Simulation summary

1. cubic barium titanate, uniaxial [110] strain of +0.5%: DFT-PBEsol wavenumber of the lowest-lying optical phonon at the Brillouin zone centre (negative if imaginary) -198.8 cm^-1, average ε∞ 6.732, polarization-averaged long-wavelength refractive index 2.595 [measured: unstrained BaTiO3 (P4mm): electronic permittivity 5.8 (square of refractive index); unstrained BaTiO3 (cubic perovskite, Pm-3m): refractive index 2.4 (single crystal)]
2. MgAl2 [P-3m1], on the lattice of CdAl2: DFT (LDA) wavenumber of the lowest-lying optical phonon at the Brillouin zone centre (negative if imaginary) 119.6 cm^-1
3. Pb2BiTaO6 [Amm2, No. 38], shear strain of +1.12% between the [001] and [100] directions: DFT-PBEsol average electron effective mass 0.53 m₀
4. antimony triiodide, sheet, biaxial strain ε∥ = -0.8%: HSE06@PBE calculated band gap 2.84 eV
5. MnBi2Se4, sheet: hybrid DFT (HSE06) highest spin magnetic moment among all atomic sites 4.504 μ_B
6. RhCuAl4 [I422, No. 97], uniaxial [001] strain of +2%: PET-OMAD-S (machine-learned potential) E_strained − E_unstrained 2.245 meV/atom, applied uniaxial stress (σ > 0 for tension) 2.314 GPa
7. MgZnIn4O8 [F-43m, No. 216]: DFT-PBE cell parameter a 9.053 Å, density 6.060 g/cc, mean nearest-neighbour (NN) spacing 2.097 Å, min. Mg–1NN distance 2.051 Å, first-shell Mg bond distance (max.) 2.051 Å
8. orthorhombic tin selenide [Pnma, No. 62], uniaxial [100] strain of +1.5%: rev-vdW-DF2 (remark: doubtful: the k-points may have missed a band edge, or a crossing of bands) calculated Eg^dir 0.788 eV [measured: unstrained SnSe (orthorhombic layered Pmcn, Pnma): smallest direct gap 1.05 eV (300 K, polarised white-light reflection/transmission)]
9. NbWSe3Te [P3m1, No. 156], (0001) biaxial strain, ε = +0.75%: PBE+D3(BJ) cell parameter a 3.412 Å, unit-cell parameter c 12.94 Å, density 8.164 g/cc, mean nearest-neighbour (NN) spacing 2.599 Å, min. Nb–1NN distance 2.569 Å, first-shell Nb bond distance (max.) 2.774 Å
10. Sn2PbSi [P21/m, No. 11]: optB86b-vdW (remark: doubtful: it includes the strain energy of another functional's geometry) E_f 0.23 eV atom⁻¹
11. Fe6GaSn [P-6m2, No. 187], FM state: DFT-PBEsol average volume per atom 12.5 Å³ per atom
12. GeBiGa3Te7 [P3m1, No. 156], at the lattice parameters of GeBiSb3Te7: rVV10 electronic density of states near the Fermi level (within about 0.4 eV) 0.508 states/eV per atom